Simulation summary

## Sc4InN5 (R-3m)
DFT-PBEsol results
volume per atom: 11.4 Å^3/atom

## Mo2S5Se3W2, ultrathin sheet
MS2 results
remark: doubtful
IP: 5.48 eV

## monoclinic LaO9Y5 (Cm), -0.8% isotropic strain within the (001) plane
DFT-PBE results
d_max from La to its first coordination shell: 2.809 Å
(001) out-of-plane strain: 0.506 %

## MgZnO2 (P-4m2), +1% biaxial strain in the (001) plane, other dimensions held
DFT-PBE results
remark: without LO-TO splitting
maximum zone-center phonon frequency (no LO-TO splitting): 499 cm-1

## CuAu-ordered Ga2PAs (P-4m2), +2% biaxial strain in the (100) plane
GFN1-xTB (tight binding) results
strain energy: 7.121 meV/atom
direction-averaged in-plane stress σ_ip (positive for tension): 2.427 GPa

## monoclinic KLaO6TiZr (P2/m)
hybrid DFT (HSE06) results
calculated min. direct gap: 3.958 eV

## θ-Al2O3 (C2/m), +2.4% [001] uniaxial strain, lateral dimensions fixed
DFT-PBEsol results
uniaxial tensile stress (negative in compression): 9.022 GPa

## trigonal Lu2O2S (P-3m1)
DFT-PBEsol results
lattice parameter a: 3.684 Å
cell length c: 6.436 Å
density ρ: 9.088 g/cm^3
mean nearest-neighbor separation: 2.320 Å
expt.: a = 3.708 Å (powder XRD), density = 8.9 g/cm³